Calculated properties

Zn2MgCdS3Se in Pm by HSE06 hybrid DFT → atomic volume 22.7 Å^3/atom
Ba4GeTeIBr in P2/m by r2SCAN meta-GGA → atomic volume 42.9 Å^3/atom
HgGePAs in Cc by MACE-MPA-0 (machine-learned potential) → atomic volume 24.4 Å^3/atom
ThNF in R-3m by r2SCAN meta-GGA → atomic volume 15.7 Å^3/atom
Ba4Co4SiGe3 in I4mm by DFT (PBEsol) → atomic volume 25.6 Å^3/atom
Sc3Ta2NbC6 in C2/m by SevenNet-l3i5 (machine-learned potential) → atomic volume 11.9 Å^3/atom
TiOCl in Pmmn by rev-vdW-DF2 → atomic volume 16.1 Å^3/atom [expt.: volume = 17.06 Å³/atom (diffraction)]
ordered NaSe0.5S0.5 in P63mc by DFT-LDA → atomic volume 22.0 Å^3/atom
Rh2Co8Pt in C2/m by DFT (PBEsol) → atomic volume 11.6 Å^3/atom
Th2Tl2Au2SeS5 in Amm2 by DFT (PBEsol) → atomic volume 25.1 Å^3/atom
TiPt8 in I4/mmm by PET-OMAD-S (machine-learned potential) → atomic volume 14.9 Å^3/atom [expt.: volume = 14.96 Å³/atom (diffraction)]
TiMoAl4 in Imma by r2SCAN meta-GGA → atomic volume 15.4 Å^3/atom
Ge2TeSe4S2 in Cm by rev-vdW-DF2 → atomic volume 23.7 Å^3/atom
YTaN2 in Pnma by PET-MAD-S 1.6 (machine-learned potential) → atomic volume 12.5 Å^3/atom
Sc2InN3 in Pmmn by r2SCAN+D3(BJ)+SOC → atomic volume 11.7 Å^3/atom
K2RbTlCd2Si2S8 in P222 by DFT (PBEsol) → atomic volume 24.0 Å^3/atom
Hf3Zr3CoAlIn in P-6 by MACE-MPA-0 (machine-learned potential) → atomic volume 20.4 Å^3/atom
BiIn3S6 in P21/m by PET-OMat-S+D3(BJ) (machine-learned potential) → atomic volume 22.9 Å^3/atom
SrPd2P4 in I4/mmm by MACE-MPA-0 (machine-learned potential) → atomic volume 20.0 Å^3/atom
V2IrTe6 in C2/m by SevenNet-l3i5 (machine-learned potential) → atomic volume 25.8 Å^3/atom
Ir2In5 in C2/c by r2SCAN meta-GGA → atomic volume 20.7 Å^3/atom
LaAgSeTe in R-3m by r2SCAN+rVV10 → atomic volume 29.2 Å^3/atom
Sc3AgAl3Ge2 in P-62m by DFT (PBEsol) → atomic volume 17.6 Å^3/atom
scheelite-type YVO4 by PET-OMat-S (machine-learned potential) → atomic volume 12.2 Å^3/atom [expt.: YVO4 (I41/amd): volume = 13.28 Å³/atom (diffraction)]
CoAu5InSn in Pm by r2SCAN meta-GGA (remark: doubtful) → atomic volume 18.1 Å^3/atom
MnPdP in P4/nmm by r2SCAN meta-GGA → atomic volume 13.3 Å^3/atom
Ti5Pt in P2/m by DFT (PBEsol) → atomic volume 15.9 Å^3/atom
BeSnPSb in Cc by HSE06 hybrid DFT → atomic volume 23.4 Å^3/atom
orthorhombic InS by PET-MAD-S 1.6+D3(BJ) (machine-learned potential) → atomic volume 23.9 Å^3/atom [expt.: volume = 23.29 Å³/atom (diffraction)]
TiSi in Cmmm by DFT-LDA (remark: doubtful: a label or description may not fit the structure that was computed) → atomic volume 13.8 Å^3/atom
Rh8Al5Ga3 in P1 by DFT (PBEsol) → atomic volume 13.7 Å^3/atom
NiRhF6 in R-3 by DFT (PBEsol) → atomic volume 11.7 Å^3/atom